Simulation summary

As measured, AuCu (P4/mmm) has a formation enthalpy of -18 kJ/mol. With optB88-vdW, we obtain for cubic AuCu (space group Pm-3m, #221) a formation energy per atom of 0.0 eV/atom.
With PBEsol, we obtain for Sr2ZnPAs (space group P21/m) a formation energy per atom of -0.9 eV/atom.
With r2SCAN, we obtain for orthorhombic Mg2Cd2HgSe5 (space group Imm2, #44) a formation energy per atom of -0.9 eV/atom.
Calculations on monoclinic Cu2HgGeTeS2Se (space group Cm, #8) with LDA (remark: doubtful: it includes the strain energy of another functional's geometry) yield a formation energy per atom of -0.2 eV/atom.
With r2SCAN, we obtain for tetragonal Pt8Co2ZnHg (space group I4/mmm, #139) a formation energy per atom of -0.2 eV/atom.
Calculations on orthorhombic TiNbAl (space group Imm2, #44) with MACE-MPA-0 (machine-learned potential) yield a formation energy per atom of -0.2 eV/atom.
With PBEsol, we obtain for rhombohedral In4AlN2P3 (space group R3m, #160) a formation energy per atom of -0.1 eV/atom.
Calculations on tetragonal TiNbRu2 (space group P4/mmm, #123) with revTPSS yield a formation energy per atom of -0.5 eV/atom.
With RPA@r2SCAN, we obtain for ZrTi2B2 (space group I4/mmm) (remark: doubtful: it includes the strain energy of another functional's geometry) a formation energy per atom of -0.5 eV/atom.
With r2SCAN, we obtain for Cu3PS4 (space group P-43m) a formation energy per atom of -0.4 eV/atom.
Calculations on trigonal CdZn2SeTe2 (space group P3m1, #156) with PBEsol yield a formation energy per atom of -0.4 eV/atom.
With r2SCAN, we obtain for trigonal TiPtS3Se (space group P3m1, #156) (remark: doubtful: it includes the strain energy of another functional's geometry) a formation energy per atom of -0.6 eV/atom.
Calculations on triclinic YSc3S8 (space group P1, #1) with rev-vdW-DF2 (remark: doubtful: it includes the strain energy of another functional's geometry) yield a formation energy per atom of -1.8 eV/atom.
With LDA, we obtain for PbSe2 (space group Fd-3m) (remark: doubtful: it includes the strain energy of another functional's geometry) a formation energy per atom of 0.0 eV/atom.
With r2SCAN+D3(BJ)-ATM, we obtain for orthorhombic InGa2AlP4 (space group Amm2, #38) a formation energy per atom of -0.5 eV/atom.
With PET-OMat-S (machine-learned potential), we obtain for tetragonal Ga4P3Sb (space group I-42m, #121) a formation energy per atom of -0.3 eV/atom.